With HISS, we obtain for the (10-10) surface of Zr3Ir2PdAl3 (P-62m) (18.5 Å slab) a calculated energy band gap of 0.00 eV.
Calculations on AgAlSiTe2Se2 (C2) with DFT-LDA yield a calculated energy band gap of 1.48 eV.
Calculations on the (11-20) surface of SrCaCu2As2 (P-3m1) (6.3 Å film) with HSE yield a calculated energy band gap of 0.83 eV.
With HSE, we obtain for the (010) surface of BeGeN2 (Pna21) (8.9 Å film) a calculated energy band gap of 3.86 eV. Measurements on bulk BeGeN2 (Pmc21) find a band gap of 4.9 eV (powder, diffuse reflectance).
With r²SCAN, we obtain for NbRuNiAl (F-43m) a calculated energy band gap of 0.00 eV.
Calculations on ZrTiS4 (P2/m) with DFT-LDA yield a calculated energy band gap of 0.21 eV.
Calculations on the (10-10) surface of Nb4V2C3 (P31m) (9.1 Å slab) with HISS yield a calculated energy band gap of 0.00 eV.
Calculations on an atomically thin sheet of Pb2CdO2Cl2 (C2/m) (1 layer thick) with GW (G0W0@PBE) yield a calculated energy band gap of 5.05 eV.
Calculations on the (110) surface of Hf2Zn2Ga (Cmmm) (8.0 Å slab) with mTASK yield a calculated energy band gap of 0.00 eV.
With HSE, we obtain for Ti3Sn (Pm-3m) a calculated energy band gap of 0.00 eV.
Calculations on an atomically thin sheet of FePb2C6N6 (P-3) (1 layer thick) with rVV10 yield a calculated energy band gap of 3.14 eV.
With HSE, we obtain for AlTa2W5 (Pm) a calculated energy band gap of 0.00 eV.
Calculations on a slab model of the (0001) surface of Cu2Sn3 (thickness of about 8 Å, with substitution of the outermost Cu by Ni) with HSE yield a calculated energy band gap of 0.00 eV.
With r²SCAN, we obtain for the (11-20) surface of η-Ti3N2 (6.0 Å slab) a calculated energy band gap of 0.00 eV.
Calculations on the (100) surface of NaLi2AgI4 (I-42m) (16.5 Å slab) with HSE yield a calculated energy band gap of 3.56 eV.
Calculations on the (110) surface of InTeS (Cmcm) (11.3 Å slab) with HSE12s+SOC yield a calculated energy band gap of 0.00 eV.
Calculations on the (11-20) surface of MgSnF6 (R-3) (10.6 Å slab) with GGA-PBEsol yield a calculated energy band gap of 4.70 eV.
With HSE12s, we obtain for MoCo2Ni (I-4m2) a calculated energy band gap of 0.00 eV.
With HSE, we obtain for RbUAuTe3 (Cmcm) (remark: doubtful) a calculated energy band gap of 1.08 eV.
With HSE, we obtain for a slab model of the (10-10) surface of Sr2LaAg6 (thickness ≈ 14 Å, indexed as {11-20} in the underlying hexagonal cell, Cu substituted for the outermost Ag) a calculated energy band gap of 0.00 eV.
Calculations on ZrPbO4 (I41/a) with HSE yield a calculated energy band gap of 3.15 eV.
Calculations on YScTa2O8 (P2) with mBJ yield a calculated energy band gap of 5.31 eV.
With HISS, we obtain for the (0001) surface of ZrZn3 (P63/mmc) (10.8 Å slab) a calculated energy band gap of 0.00 eV.
Calculations on the (010) surface of Ga2Al2NP3 (Cm) (9.1 Å film) with HSE yield a calculated energy band gap of 1.75 eV.